First-principles data

Calculations on a (110) film of CoFe (about 12 Å thick, with Mn for the outermost Fe) with DFT (r2SCAN) yield an electronic DOS g(EF) of 0.295 states/eV per atom, a spin polarization near EF of 9.22 % and a maximum local spin moment of 3.708 μB. With DFT (PBE), we obtain for a sheet of HfSnSe4 a unit-cell edge length a of 3.781 angstrom, a lattice parameter b of 6.745 angstrom, an avg. NN distance rNN of 2.707 angstrom, a z_max − z_min of the atomic positions of 3.187 angstrom and a mean nearest-neighbour (NN) distance of hafnium for a coordination number of 6 of 2.701 angstrom. With SevenNet-0 (machine-learned potential), we obtain for the (001) facet of manganese disulfide (Pa-3) (slab thickness = 5.4 Å) a surface energy γ of 0.60 J/m2. Calculations on a 2D form of CuSn3O4 (Pmm2) (1-layer slab) with r²SCAN+rVV10 yield a formation enthalpy of -1.10 eV per atom. With DFT (PBE), we obtain for ordered Hf0.5Ti0.5Si2 (F222) a DOS near EF (about ±0.4 eV) of 0.331 states/eV per atom. Calculations on gamma titanium aluminide with DFT (PBE) yield a DOS near EF (about ±0.2 eV) of 0.899 states/eV per atom and a mean Fermi velocity ⟨vF⟩ of 3.711 10⁵ m/s. Experiment gives Al2SiO5 (Pnnm) a = 7.799, b = 7.905, c = 5.559 Å (295 K, diffraction, on the paper's own axes). With DFT (PBE), we obtain for Al2SiO5 (Pnnm) a unit-cell edge length a of 7.877 angstrom, a lattice parameter b of 7.980 angstrom and a c of 5.613 angstrom. Calculations on LiCaHSiO4 (P21) with DFT (PBE) yield a calculated VBM–CBM gap of 5.10 eV. Calculations on a neutral vacancy on the In sublattice (next to 4 As) in InGaPAs (P3m1) (supercell of 32 atoms) with DFT (PBE) (remark: doubtful: the moment doesn't fit the electron count, so bands are partly filled on this k-mesh) yield a total spin magnetic moment of the cell of 0.624 μB and a maximum local spin moment of 0.051 μB. Calculations on Nb at the Re position (12-fold site) in Re3N (Amm2) ((11-20)-oriented, in-plane biaxial strain of +3%, 1 of 24 sites doped) with DFT (PBEsol) yield a DOS near EF (about ±0.4 eV) of 0.489 states/eV per atom. With DFT (PBEsol), we obtain for GeC2O6 (C222) a ρ of 3.389 g/cm^3, an avg. NN distance rNN of 1.421 angstrom, a unit-cell edge length a of 4.454 angstrom, a lattice parameter b of 8.234 angstrom, a c of 5.148 angstrom and a mean nearest-neighbour (NN) distance of carbon for a coordination number of 4 of 1.391 angstrom. Calculations on Ga4N3Cl3 (Cm) with PBE+D3(BJ) yield a lattice parameter b of 3.284 angstrom, a c of 8.388 angstrom, a ρ of 3.701 g/cm^3, an avg. NN distance rNN of 1.971 angstrom and a cell angle beta (conventional cell) of 120.1 degrees.